crystal; space group; system; method; remark; result; lab value
L10 NiFe; -; -0.5% (001) biaxial strain; DFT-PBE; -; "near-Fermi-level density of states (DOS, window half-width ≈ 0.2 eV) 0.639 states/eV per atom; average vF 4.681 10⁵ m/s; spin polarization P close to the Fermi level -40.95 %; maximum local spin moment 2.621 μ_B; E(ε) − E(0) 0.475 meV per atom; mean in-plane normal stress in the tension-positive convention -1.336 GPa"; unstrained NiFe (alloy, Fm-3m): ordered moment = 2.6 μB (for Fe, neutron diffuse scattering)
ZrTi2Cr2N5; R3m; +3% uniaxial strain along [0001], other dimensions held; DFT-PBE; -; "near-Fermi-level density of states (DOS, window half-width ≈ 0.2 eV) 0.355 states/eV per atom; spin polarization P close to the Fermi level -22.86 %; maximum local spin moment 2.427 μ_B; E(ε) − E(0) 9.880 meV per atom; uniaxial stress (+ tensile, − compressive) 11.03 GPa"; -
HfTiO4; I-4m2; +0.8% (001) biaxial strain; DFT-r2SCAN; -; average volume per atom 12.8 A^3/atom; -
HfSnSe4; C2/m; +2.4% biaxial strain in the (100) plane; PET-OMat-S+D3(BJ) (machine-learned potential); -; "E(ε) − E(0) 10.37 meV per atom; mean in-plane normal stress in the tension-positive convention 2.525 GPa"; -
SnGeBi4Se8; -; two-dimensional crystal, strained +2% along both in-plane axes; DFT-r2SCAN; -; "mean nearest-neighbor separation 2.840 angstrom; out-of-plane distance between the outermost atoms 10.66 angstrom; shortest Sn nearest-neighbour distance 2.803 angstrom; maximum distance from Sn to its first-shell neighbors 2.842 angstrom"; -
TaNi3Cu3Ga; Pmmm; -; AM05; -; near-Fermi-level density of states (DOS, window half-width ≈ 0.2 eV) 0.930 states/eV per atom; -
wurtzite InSb; P6_3mc; -; BLYP; -; wavenumber of the lowest-lying optical phonon at the Brillouin zone centre (negative if imaginary) 31.75 cm-1; -
TaVC2; R-3m; -; DFT-PBE; -; "near-Fermi-level density of states (DOS, window half-width ≈ 0.2 eV) 0.420 states/eV per atom; average vF 4.804 10⁵ m/s"; -
FeRhGe; P-62m; +2.25% shear strain between [11-20] and [1-100]; PET-OMat-S (machine-learned potential); -; "E(ε) − E(0) 1.026 meV per atom; stress in shear 1.025 GPa"; -
TaMoSe2Te2; P3m1; -; rev-vdW-DF2; -; average volume per atom 23.7 A^3/atom; -
Bi5Sb3; R3m; -0.8% strain applied along the [11-20] axis; DFT-r2SCAN; -; theoretical E_gap 0.00 eV; -
MgZnNF; P-6m2; -; DFT-PBEsol; -; incompressibility 119 GPa; -
GeSi; Fm-3m; -; DFT (LDA); -; "elastic stiffness c44 17.32 GPa; Poisson's ratio νH in the Hill approximation 0.344; polycrystalline longitudinal sound velocity 5.282 km/s; transverse wave speed cT in a polycrystalline solid 2.573 km/s; ΘD (elastic) 334.7 K"; -
Ti4Nb4Si5Ge3; Pm; +0.75% strain applied along the [100] axis; revTPSS; -; near-Fermi-level density of states (DOS, window half-width ≈ 0.4 eV) 0.534 states/eV per atom; -
Ruddlesden-Popper Sr2TiO4; I4/mmm; +1% biaxial strain in the (110) plane; DFT-PBE; -; average volume per atom 14.1 A^3/atom; unstrained Sr2TiO4 (I4/mmm): volume = 13.58 Å³/atom (diffraction)
HfTi5N6; C2/m; +0.8% (010) biaxial strain; PET-MAD-S 1.6 (machine-learned potential); -; "E(ε) − E(0) 1.926 meV per atom; mean in-plane normal stress in the tension-positive convention 3.749 GPa"; -
MgZn3O4; Amm2; -3% strain applied along the [010] axis; DFT-PBE; doubtful; static k value 8.6; -
SnGe2SiO8; Pm; -; MACE-MPA-0 (machine-learned potential); without LO-TO splitting; top zone-centre optical mode 821 cm-1; -
SnAl2HfO6; P4/mmm; at 4 GPa; DFT-PBE; -; volume change -1.957 %; -
Sc2InGaO6; P-3m1; -1.6% biaxial strain in the (0001) plane; DFT-PBEsol; -; strain perpendicular to the (0001) plane 0.991 %; -
CdZnO2; P3m1; -2.25% biaxial strain in the (0001) plane; DFT-PBE; -; average volume per atom 14.1 A^3/atom; -
ZrGeTe4; Cmc2_1; -; DFT (LDA); -; theoretical E_gap 0.19 eV; band gap = 0.5 eV (photoresponse onset)
Ag3AuI4; P3m1; -1% (0001) biaxial strain; GFN1-xTB (tight binding); doubtful: it relaxed to a cell whose proportions differ from the given one's by over 8%; theoretical lowest direct band-gap energy E_dir 2.021 eV; -
Sn2GeSi; P-4m2; -1.5% biaxial (001) strain at constant perpendicular cell length; GFN1-xTB (tight binding); without LO-TO splitting; top zone-centre optical mode 355 cm-1; -
HgO; P3_221; +1.5% strain along [1-100], no Poisson relaxation; PBEsol+D3(BJ)-ATM; -; theoretical lowest direct band-gap energy E_dir 1.474 eV; -
rocksalt PbTe; -; -; DFT-PBEsol; -; average volume per atom 33.3 A^3/atom; volume = 33.60 Å³/atom (diffraction)
TlAlF4; C2/c; -; PET-MAD-S 1.6 (machine-learned potential); -; energy relative to the I4/mcm phase -3.79 meV per atom; -
fluorite HfO2; -; -; DFT-PBE; doubtful: it includes the strain energy of another functional's geometry; formation energy from the elements -3.38 eV/atom; HfO2 (phase not stated): formation enthalpy = -1140 kJ/mol (298 K)
Cd2STe; P3m1; +1% strain along [11-20], no Poisson relaxation; DFT-PBEsol; -; "mean nearest-neighbor separation 2.630 angstrom; shortest Cd nearest-neighbour distance 2.523 angstrom; maximum distance from Cd to its first-shell neighbors 2.833 angstrom"; -
RuCu2Al6; P-3m1; -; DFT-PBEsol; -; average volume per atom 16.1 A^3/atom; -
SrAg2Si2; I4/mmm; +3% (001) biaxial strain; PET-MAD-S 1.6 (machine-learned potential); -; wavenumber of the lowest-lying optical phonon at the Brillouin zone centre (negative if imaginary) 75.70 cm-1; -
Na2MgF4; I4/mmm; -; DFT-r2SCAN; -; theoretical E_gap 6.85 eV; -